Computed values

Q: What does vdW-DF-cx give for C15 CeAl<sub>2</sub>?
A: The bulk modulus B is 76 GPa.
Experimentally, it has a bulk modulus of 62 GPa (C15 Laves, powder, 298 K, Murnaghan fit below 15 GPa, helium medium, high-pressure XRD).

Q: What does BLYP give for titanite (CaTiSiO<sub>5</sub>) (C2/c)?
A: The bulk modulus B is 116 GPa.
In the lab, CaTiSiO5 (C2/c) shows a bulk modulus of 131.4 GPa (titanite A2/a, isothermal, high-pressure A2/a phase, fit to data above 3.6 GPa, K' fixed at 4, high-pressure X-ray diffraction).

Task: estimate the HSEsol result for Ni<sub>31</sub>Si<sub>12</sub> (P321).
Answer: bulk modulus B 236 GPa

Q: What does r2SCANh give for wurtzite ZnO (P6<sub>3</sub>mc)?
A: The bulk modulus B is 154 GPa.
When ZnO (P63mc) is measured, the bulk modulus is 139.4 GPa (adiabatic).

Task: estimate the HSE06+D3 result for ZnTe (F-43m).
Answer: bulk modulus B 54 GPa
In the lab, ZnTe (F-43m) shows a bulk modulus of 51 GPa (cubic ZnS type, mean cation polyhedral modulus, equals crystal's by symmetry).

Q: What does PBEsol give for CaPtO<sub>3</sub> (Cmcm)?
A: The bulk modulus B is 165 GPa.

Task: estimate the HSE06+D3 result for Pb<sub>5</sub>Ge<sub>3</sub>O<sub>11</sub> (P3).
Answer: bulk modulus B 39 GPa
In experiments on it, the bulk modulus is 39.51 GPa (trigonal, single crystal, 298 K, Hill average of single-crystal constants, adiabatic, ultrasonic pulse).

Task: estimate the r2SCAN, Reuss's bound at 300 K result for zinc-blende BeTe.
Answer: bulk modulus B 57 GPa
Measurements on it find a bulk modulus of 66.8 GPa (zinc blende (B3), powder, 300 K).

Task: estimate the BLYP, Reuss's bound, as under hydrostatic pressure result for gillespite I (BaFeSi<sub>4</sub>O<sub>10</sub>).
Answer: bulk modulus B 74 GPa
As measured, BaFeSi4O10 (P4/ncc) has a bulk modulus of 62 GPa (gillespite I (tetragonal), single crystal, isothermal, static compression).

Q: What does rVV10 give for thenardite-type Cd<sub>2</sub>SiO<sub>4</sub>?
A: The bulk modulus B is 118 GPa.
In the lab, it shows a bulk modulus of 119.2 GPa (single crystal, 298 K, single-crystal X-ray diffraction in a diamond-anvil cell to 9.51 GPa).

Task: estimate the optB86b-vdW result for L12 CoPt<sub>3</sub>.
Answer: bulk modulus B 227 GPa

Q: What does vdW-DF2 give for K2Hg(CN)4 (Fd-3m)?
A: The bulk modulus B is 17 GPa.

Task: estimate the PET-OMAD, Reuss's bound at 300 K, on a structure that the potential relaxed and DFT didn't result for bcc W.
Answer: bulk modulus B 291 GPa
Experiment gives W (Im-3m) a bulk modulus of 310 GPa (bcc).

Q: What does optB88-vdW give for alpha-Tb?
A: The bulk modulus B is 42 GPa.
As measured, Tb (P63/mmc) has a bulk modulus of 39.9 GPa.

Q: What does PBE+U give for Fe<sub>2</sub>SiO<sub>4</sub> (Pnma)?
A: The bulk modulus B is 119 GPa.
In experiments on Fe2SiO4 (Pnma), the bulk modulus is 128 GPa (fayalite, adiabatic).

Task: estimate the r2SCAN result for orthorhombic Fe<sub>7</sub>C<sub>3</sub> (Pnma).
Answer: bulk modulus B 244 GPa
As measured, Fe7C3 (phase not stated) has a bulk modulus of 201 GPa (ferromagnetic, K' fixed at 4, powder X-ray diffraction).

Q: What does LAK give for C15 ZrCr<sub>2</sub> (Fd-3m)?
A: The bulk modulus B is 82 GPa.
In experiments on it, the bulk modulus is 162 GPa (C15).

Q: What does PBE give for rhombohedral Sb (R-3m)?
A: The bulk modulus B is 34 GPa.
In experiments on it, the bulk modulus is 38.2 GPa (rhombohedral).

Q: What does r2SCAN+D4 give for bcc Fe?
A: The bulk modulus B is 180 GPa.
As measured, it has a bulk modulus of 165 GPa.

Q: What does revPBE, Reuss's bound, as under hydrostatic pressure give for monoclinic NdPO<sub>4</sub>?
A: The bulk modulus B is 95 GPa.
In the lab, NdPO4 (P21/c) shows a bulk modulus of 127 GPa (polycrystal).

Task: estimate the SCAN result for Mn<sub>3</sub>Sn (P6<sub>3</sub>/mmc).
Answer: bulk modulus B 45 GPa
Experimentally, it has a bulk modulus of 64.5 GPa (hexagonal kagome, antiferromagnetic, single crystal, 300 K, resonant ultrasound spectroscopy).

Q: What does HSE06+D3 give for monoclinic ZrO<sub>2</sub> (P2<sub>1</sub>/c)?
A: The bulk modulus B is 173 GPa.
As measured, it has a bulk modulus of 210 GPa (ZrO2 type, 7-coordinated).

Task: estimate the r2SCAN result for Co2SiO4 (Pnma).
Answer: bulk modulus B 152 GPa
Experimentally, Co2SiO4 (Pnma) has a bulk modulus of 148 GPa (olivine, single crystal, 298 K, adiabatic).

Q: What does rev-vdW-DF2, Reuss's bound, as under hydrostatic pressure give for tetragonal CsPb<sub>2</sub>Br<sub>5</sub>?
A: The bulk modulus B is 16 GPa.
When it is measured, the bulk modulus is 11.5 GPa (tetragonal layered, high-pressure diffraction).

Q: What does r2SCAN, Reuss's bound at 300 K give for Zr<sub>2</sub>InC MAX phase (P6<sub>3</sub>/mmc)?
A: The bulk modulus B is 122 GPa.
As measured, Zr2InC (P63/mmc) has a bulk modulus of 127 GPa (MAX phase).

Q: What does SCAN give for CdSb (Pbca)?
A: The bulk modulus B is 47 GPa.

Task: estimate the LDA, under hydrostatic pressure result for scheelite-type BaMoO<sub>4</sub>.
Answer: bulk modulus B 71 GPa
Experiment gives it a bulk modulus of 56 GPa (scheelite, high-pressure synchrotron powder X-ray diffraction).

Task: estimate the revPBE, under hydrostatic pressure result for Mn<sub>3</sub>O<sub>4</sub> (I4<sub>1</sub>/amd).
Answer: bulk modulus B 96 GPa
In experiments on it, the bulk modulus is 137 GPa (hausmannite, powder, isothermal, pressure derivative assumed 4, static compression).

Task: estimate the optB88-vdW result for dolomite CaMg(CO<sub>3</sub>)<sub>2</sub> (R-3).
Answer: bulk modulus B 96 GPa
As measured, it has a bulk modulus of 94.9 GPa (dolomite, ordered, single crystal, ultrasonic).

Task: estimate the revPBE+D3 result for PbBi2S4 (Pnma).
Answer: bulk modulus B 58 GPa
When it is measured, the bulk modulus is 43.9 GPa (galenobismutite, single crystal, single-crystal X-ray diffraction).

Q: What does HSEsol give for zinc-blende CdTe (F-43m)?
A: The bulk modulus B is 44 GPa.
When it is measured, the bulk modulus is 42.4 GPa.

Task: estimate the MS2 result for karrooite (MgTi2O5) (Cmcm).
Answer: bulk modulus B 177 GPa
Experiment gives MgTi2O5 (Cmcm) a bulk modulus of 165 GPa (karrooite (pseudobrookite type), ordered cations, K' fixed at 4, high-pressure X-ray diffraction).